Computed values

At the GGA-PBE level, Ti3Fe5B2 in P4/mbm shows a volume of 10.8 Å³/atom.

According to GGA-PBE, Ir3MnN in Pm-3m (remark: not the ground state) has a density of 15.79 g/cm³, a mean distance to the nearest neighbour of 2.208 Å, a lattice constant a of 4.079 Å and a mean distance from the Mn site to its 12 nearest neighbours of 2.884 Å.

At the r2SCAN+D3(BJ) level, CsCl-type caesium auride in Pm-3m (+2.4% uniaxial deformation along [001], cell otherwise fixed) shows a hole mass (harmonic mean over directions) of 0.201 m_e, an energy relative to the unstrained cell of 1.557 meV/atom and a uniaxial stress, positive in tension of 0.548 GPa.

At the GGA-PBEsol level, Cd6S3SeTe2 in P3m1 (under biaxial strain of +4.5% in the (0001) plane) (remark: doubtful: the gap is so narrow that the bands may be crossed or inverted) shows a calculated smallest direct gap of 0.111 eV.

According to GGA-PBEsol, cubic perovskite BZO has a volume of 14.6 Å³/atom. When BaZrO3 (Pm-3m) is measured, the volume is 14.73 Å³/atom (diffraction).

At the PW91 level, CuAu-I-type Ga2SbAs (+2.25% (100) biaxial strain, out-of-plane dimension fixed) (remark: without LO-TO splitting) shows a highest zone-center phonon frequency of 222 cm-1.

According to WC, ZrCrN2 in P4/mmm has a net magnetic moment of 0.72 μB/atom.

At the GGA-PBEsol level, SrMgF4 in P4/nmm (remark: doubtful: the cell is unstable against strain in DFT) shows an elastic constant C11 of 99.07 GPa, an elastic constant C12 of 102.8 GPa, an elastic constant C13 of 49.13 GPa, an elastic constant C33 of 206.8 GPa and an elastic constant C44 of -1344 GPa.

At the LAK level, LiMgPt4 in P-6 shows a density of states within about 0.2 eV of the Fermi level of 0.426 states/eV per atom.

At the HSE06@PBE level, Sn2HfGeN4 in Cm (+2.25% uniaxial deformation along [100], cell otherwise fixed) shows a calculated smallest direct gap of 2.407 eV.

According to SevenNet-l3i5 (machine-learned potential), PbHfO3 (lead hafnium oxide) in Cm has a volume of 14.6 Å³/atom. When PbHfO3 (Pbam) is measured, the volume is 13.97 Å³/atom (diffraction).

At the GFN1-xTB (tight binding) level, B3NP2 in Imm2 (+1% biaxial strain in the (100) plane) shows a calculated smallest direct gap of 2.377 eV.